DFT results

## hexagonal Ga3ZnZr3Ge2 in P-62m, #189
r²SCAN results
theoretical density: 7.359 g/cm³
avg. NN distance rNN: 2.622 Å
unit cell dimension a: 6.904 Å
cell length c: 3.791 Å
mean Zr-site bond distance (CN = 11): 2.945 Å

## tetragonal PtMoNb2 in P4/mmm, #123, with the lattice vectors of Nb2MoCu
r²SCAN results
D(E) averaged from about 0.2 eV below to about 0.2 eV above EF: 0.864 states/eV per atom
mean carrier speed at the Fermi energy: 4.037 10⁵ m/s
direction-averaged Drude plasma frequency: 5.732 eV
intraband plasma frequency ωp (E ∥ ab): 5.386 eV
c-axis Drude plasma frequency: 6.367 eV
⟨ρλ⟩ (orientational average): 7.288 10⁻¹⁶ Ω m²

## trigonal Sn3HfS7Se in P3m1, #156
TPSS results
remark: doubtful: it includes the strain energy of another functional's geometry
formation energy from the elements: -0.70 eV atom⁻¹

## orthorhombic Cd3Hg2S2Te3 in Imm2, #44
BEEF-vdW results
formation energy from the elements: -0.33 eV atom⁻¹

## orthorhombic CsNO3 in Pmmn, #59, ε_biax = -1% in the (100) plane
r²SCAN results
longest N bond length in the first coordination shell: 1.256 Å
relative change in the (100) interplanar spacing: 0.726 %

## omega-phase Ti
r²SCAN results
remark: without LO-TO splitting
maximum zone-center phonon frequency (no LO-TO splitting): 235 cm-1

## Hf2CO in P4/mmm
HSE results
Debye temperature from elastic constants: 487.5 K

## orthorhombic SiTe2 in Ibam, #72
LDA results
formation energy from the elements: 0.03 eV atom⁻¹

## ScGa2 in P6/mmm
r²SCAN results
volume per atom: 17.5 Å³/atom
expt.: ScGa2 (Imma): volume = 18.06 Å³/atom (diffraction)

## orthorhombic GaZn2AgBa in Imm2, #44, at p = 4 GPa
LDA results
volume per atom: 19.8 Å³/atom

## rhombohedral Ba2TlCsBr6 in R3, #146
SOGGA11-X results
computed band-gap energy: 6.70 eV

## triclinic ZnLi2GeTe2Se2 in P1, #1
HSE results
computed smallest direct gap: 2.370 eV

## Ca10MgCd in I4/mmm
r²SCAN results
remark: without LO-TO splitting
maximum zone-center phonon frequency (no LO-TO splitting): 206 cm-1

## tetragonal ZnFe2MnN in P4/mmm, #123, ε_biax = +2% in the (110) plane
HSE results
computed band-gap energy: 0.00 eV

## SrBiPO6 in P312
TASK results
harmonic mean of the directional hole effective masses: 4.688 m₀

## monoclinic SeOF2 in P2_1/m, #11
HSE06+D3 results
remark: doubtful: two programs disagree under rVV10
unit cell dimension a: 4.196 Å
unit-cell parameter b: 7.598 Å